Calculated properties

Q: What does PET-MAD-S 1.6 (machine-learned potential) give for Hf3ZrO8 in P-4m2 (+1% biaxial strain in the (100) plane)?
A: The E(ε) − E(0) is 2.167 meV atom⁻¹ and the ⟨σ_∥⟩ (tension positive) is 2.975 GPa.

Task: estimate the revPBE result for Ge₂ZrTiO₆ in I4mm (remark: doubtful: it includes the strain energy of another functional's geometry).
Answer: E_form -2.1 eV/atom

Task: estimate the PBE+D3(BJ) result for SiGeN2F2 in Cmmm (at 3 GPa).
Answer: volumetric strain -3.277 %

Q: What does AM05 give for TaNbC₂ in R3̄m (under 6 GPa)?
A: The density of states within about 0.2 eV of the Fermi energy is 0.327 states/eV per atom and the mean magnitude of the group velocity on the Fermi surface is 7.611 10⁵ m/s.

Task: estimate the DFT (PBE) result for fcc platinum.
Answer: compression modulus 250 GPa
Experimentally, it has a bulk modulus of 278.3 GPa (fcc).

Q: What does DFT (PBE) give for TbNiSn in Pnma?
A: The cell length a is 7.182 angstrom, the unit-cell parameter b is 4.476 angstrom and the c lattice constant is 7.674 angstrom.
As measured, TbNiSn (Pnma) has a = 7.146, b = 4.448 Å (X-ray powder diffraction, on the paper's own axes).

Q: What does DFT (PBEsol) give for Mg₃Zn₅O₈ in P3m1 (ε = +3% along [11̄00], all other strain components zero)?
A: The orientationally averaged effective hole mass (harmonic average) is 0.756 m_0, the E(ε) − E(0) is 6.374 meV atom⁻¹ and the uniaxial tensile stress (negative in compression) is 5.885 GPa.

Task: estimate the GLLB-SC result for zinc-blende AlAs in F-43m (-0.8% biaxial strain in the (110) plane).
Answer: orientationally averaged effective hole mass (harmonic average) 0.289 m_0

Q: What does DFT (PBEsol) give for MgCd2ZnS4 in P3m1 (P3m1 order with 20% unlike pairs)?
A: The E_form is -0.9 eV/atom.

Task: estimate the DFT-LDA result for Ti₃Ta₂Ru₄Cu in P4mm.
Answer: theoretical bandgap energy 0.0 eV

Q: What does WC give for rock-salt germanium carbide (ε_biax = +3% in the (001) plane, all other strains zero)?
A: The density of states within about 0.2 eV of the Fermi energy is 0.462 states/eV per atom and the mean magnitude of the group velocity on the Fermi surface is 7.046 10⁵ m/s.

Task: estimate the GFN1-xTB (tight binding) result for a sheet of WMoSe₄ (+1% in-plane biaxial strain).
Answer: average electron effective mass 0.54 m_0

Q: What does DFT (PBE) give for Hg₃Bi₂ in P3̄m1 (remark: doubtful)?
A: The density of states within about 0.2 eV of the Fermi energy is 0.519 states/eV per atom.

Task: estimate the WC result for a sheet of ReSTe (in the NbSTe lattice).
Answer: density of states within about 0.2 eV of the Fermi energy 0.903 states/eV per atom

Task: estimate the r2SCAN meta-GGA result for HgCd3S2Se2 in P3m1 (+3% biaxial strain in the (0001) plane).
Answer: lowest q = 0 optical phonon frequency ν_opt (minus sign if imaginary) 23.65 cm-1

Task: estimate the rVV10 result for InBN₂ in P6̄m2.
Answer: E_form 1.2 eV/atom

Q: What does PET-OMAD-S (machine-learned potential) give for GaAl₂As₂Bi in P3m1 (in the GaAl₂As₂Sb lattice)?
A: The compression modulus is 62 GPa.

Q: What does DFT (PBEsol) give for fcc gold?
A: The density of states within about 0.2 eV of the Fermi energy is 0.283 states/eV per atom, the mean magnitude of the group velocity on the Fermi surface is 13.39 10⁵ m/s, the polycrystalline shear modulus in the Voigt-Reuss-Hill approximation is 24.31 GPa, the E_Hill is 69.73 GPa, the second-order elastic constant C11 is 194.6 GPa and the second-order elastic constant C12 is 167.4 GPa.
Experimentally, it has a shear modulus of 28 GPa (hard), a Young's modulus of 78 GPa (isotropic), a C11 of 192.5 GPa (single crystal) and a C12 of 157 GPa (fcc, single crystal, 298 K).

Task: estimate the DFT (PBE) result for Sr₃Mg₃FeBi₄ in P6₃mc.
Answer: E_form -0.4 eV/atom

Task: estimate the DFT (PBEsol) result for a sheet of WSSe (uniaxially strained by +2% along a shortest lattice vector).
Answer: ionization energy 5.4 eV

Q: What does DFT (PBE) give for GeSiO₄ in P2₁ ((001) in-plane biaxial strain of +0.75%)?
A: The average electron effective mass is 0.59 m_0.

Task: estimate the MACE-MPA-0 (machine-learned potential) result for ZnHgSSe in R3m.
Answer: E_form -0.5 eV/atom

Q: What does DFT (PBE) give for a sheet of gallium monosulfide?
A: The electron affinity (EA) is 3.9 eV.

Task: estimate the LAK result for Sn₂FeTaO₆ in P4/mmm (remark: not the ground state).
Answer: magnetization M 0.5 μB/atom

Q: What does DFT (PBEsol) give for TaCr3VN5 in Cm (+1.2% uniaxial strain along [010])?
A: The cell length a is 11.55 angstrom, the unit-cell parameter b is 2.777 angstrom, the c lattice constant is 5.409 angstrom, the calculated density is 8.801 g cm⁻³, the nearest-neighbor distance averaged over all atoms is 2.001 angstrom and the shortest bond length from Ta to its first coordination sphere is 2.080 angstrom.

Task: estimate the LDA (VWN) result for MnFeNi₂ in Pmmm ((001) in-plane biaxial strain of +1%).
Answer: density of states within about 0.4 eV of the Fermi energy 1.062 states/eV per atom and maximum local spin moment 2.653 Bohr magnetons

Task: estimate the DFT (PBEsol) result for Co₄GeSi₃ in R3 (ε_biax = +1% in the (0001) plane, all other strains zero).
Answer: E(ε) − E(0) 3.459 meV atom⁻¹ and ⟨σ_∥⟩ (tension positive) 5.004 GPa

Q: What does Stillinger-Weber (force field) give for 10H-ZnS in P63mc (+3% uniaxial strain along [0001])?
A: The volume per atom is 20 Å³/atom.
Experimentally, unstrained ZnS (10-layer polytype, P63mc) has a volume of 19.76 Å³/atom (diffraction).

Q: What does DFT-LDA give for PbCd₃Se₄ in R3m?
A: The volume per atom is 30 Å³/atom.

Q: What does DFT-LDA give for InGaAl₂O₆ in Cm?
A: The average electron effective mass is 0.30 m_0.

Task: estimate the SevenNet-l3i5 (machine-learned potential) result for InGa4Sb5 in Cm (remark: without LO-TO splitting).
Answer: highest phonon wavenumber at q = 0 (without LO–TO splitting) 181 cm-1

Task: estimate the MACE-MPA-0 (machine-learned potential) result for MgZnGe₂O₆ in R3.
Answer: polycrystalline shear modulus in the Voigt-Reuss-Hill approximation 72.76 GPa, E_Hill 189.4 GPa, second-order elastic constant C11 324.2 GPa, second-order elastic constant C12 133.7 GPa, second-order elastic constant C13 74.66 GPa and second-order elastic constant C33 246.7 GPa